| Formula | Space group | System | Method | Remark | Result | lab value |
|---|---|---|---|---|---|---|
| SiSe2 | Ibam | at 6 GPa | HSE06+D3 | - | cell parameter a 5.551 Å; b 8.563 Å; unit-cell parameter c 5.666 Å; density 4.588 g cm⁻³; avg. NN distance r$_{NN}$ 2.252 Å; min. Se–1NN distance 2.252 Å | SiSe2 (Ibam): a = 6.003 Å (quoted from Pearson's Handbook, on the paper's own axes); SiSe2 (Ibam) at ambient pressure: density = 3.65 g/cm³ |
| InRhTe$_{2}$ | R-3m | - | PBEsol | - | single-crystal elastic constant C13 32.60 GPa; single-crystal elastic constant C33 62.39 GPa; single-crystal elastic constant C44 0.93 GPa; Drude plasma energy ħω_p averaged over directions 3.922 eV; intraband plasma frequency ω$_{p}$ (E ∥ ab) 4.671 eV; Drude plasma energy ħω_p along the c axis 1.588 eV | - |
| NbIrCo$_{4}$ | F-43m | - | r2SCAN | - | density of states N(E) averaged over approximately E$_{F}$ ± 0.2 eV 0.882 states/eV per atom; spin polarisation in the vicinity of the Fermi level -58.42 %; max. atomic spin moment m$_{s}$ 1.952 Bohr magnetons | - |
| TiMo$_{3}$CN | Imm2 | - | HSE06 | - | computed energy band gap 0.00 eV | - |
| Ti$_{2}$CO | I4$_{1}$/amd | - | AM05+U | - | density of states N(E) averaged over approximately E$_{F}$ ± 0.2 eV 0.372 states/eV per atom | - |
| MgCdSTe | R3m | - | HSE06 | - | computed energy band gap 1.59 eV | - |
| Ti$_{4}$WV$_{3}$C$_{4}$ | R3m | - | PET-OMAD-S (machine-learned potential) | - | E$_{form}$ -0.56 eV/atom | - |
| Sr2Mg2SiGe | P4mm | -2.25% uniaxial strain along [110] | PBEsol | - | V/N 25.0 Å^3/atom | - |
| ordered Zr$_{0.5}$Ti$_{0.5}$NiGe$_{2}$ | P4mm | - | PBEsol | - | single-crystal elastic constant C33 194.4 GPa; single-crystal elastic constant C44 95.27 GPa; Hill-averaged Poisson ratio 0.262; polycrystalline longitudinal sound velocity 5.586 km s⁻¹; v$_{t}$ (polycrystal) 3.172 km s⁻¹; elastic Debye temperature θ$_{D}$ 425.9 K | - |
| TiNb$_{5}$ | Cmmm | - | r2SCAN+SOC | - | density of states N(E) averaged over approximately E$_{F}$ ± 0.2 eV 1.464 states/eV per atom | - |
| ordered AlP$_{0.25}$As$_{0.5}$Sb$_{0.25}$ | R3m | under 1.5 GPa pressure | HSE12s | - | computed min. direct gap 1.400 eV | - |
| Fe6Ni3Si2Ge | Imm2 | - | PBEsol | - | E$_{form}$ -0.28 eV/atom | - |
| MgSnBr6 | R-3 | -3% biaxial strain in the (0001) plane | r2SCAN+D3(BJ) | - | energy relative to the unstrained structure 8.927 meV/atom; mean in-plane stress (negative in compression) -1.855 GPa | - |
| AuPbAs | P3m1 | in the AuSnAs lattice | r2SCAN | - | min. optical phonon freq. at Γ (imag. as negative) 85.85 cm^-1 | - |
| NiZn3 | I4/mmm | - | PBEsol | - | electron-phonon resistivity at 300 K 8.6 uOhm cm | - |
| FrRbSe3S | Cm | - | PBEsol | - | density 4.924 g cm⁻³; avg. NN distance r$_{NN}$ 2.691 Å; cell parameter a 8.537 Å; b 4.405 Å; unit-cell parameter c 10.48 Å; angle between the a and c axes of the conventional cell 98.92 ° | - |
| Ti2Rh2BiAs | P-4m2 | - | HSEsol | - | computed min. direct gap 1.435 eV; hole effective mass m$_{h}$* harmonically averaged over directions 0.518 m₀; Hill-averaged shear modulus G$_{H}$ 59.74 GPa; Hill Young's modulus E$_{H}$ 160.5 GPa; single-crystal elastic constant C11 255.5 GPa; single-crystal elastic constant C12 119.9 GPa | - |
| InGa$_{2}$ | Fd-3m | - | PBEsol | - | density of states N(E) averaged over approximately E$_{F}$ ± 0.2 eV 0.430 states/eV per atom | - |
| MgIrAgAl | F-43m | in the MgIrRhAl lattice | PBEsol | - | electron-phonon resistivity at 300 K 4.2 uOhm cm | - |
| Ga$_{2}$Al$_{3}$P$_{2}$Bi$_{3}$ | R3m | - | r2SCAN+SOC | doubtful: it includes the strain energy of another functional's geometry | E$_{form}$ -0.13 eV/atom | - |
| La$_{3}$LuO$_{6}$ | P3m1 | under 20 GPa pressure | CHGNet 0.3.0 (machine-learned potential) | - | V/N 13.7 Å^3/atom | - |
| TiMnRhGe | F-43m | - | SCAN | - | E$_{form}$ -0.69 eV/atom | - |
| B3 BeS | - | uniaxial [110] strain of -1% | PET-OMat-S+D3(BJ) (machine-learned potential) | - | energy relative to the unstrained structure 0.798 meV/atom; stress along the uniaxial loading direction (positive for tension) -1.814 GPa | - |
| TlAlPAs | R3m | - | MACE-MPA-0+D3(BJ) (machine-learned potential) | without LO-TO splitting | highest phonon wavenumber at q = 0 (without LO–TO splitting) 410 cm^-1 | - |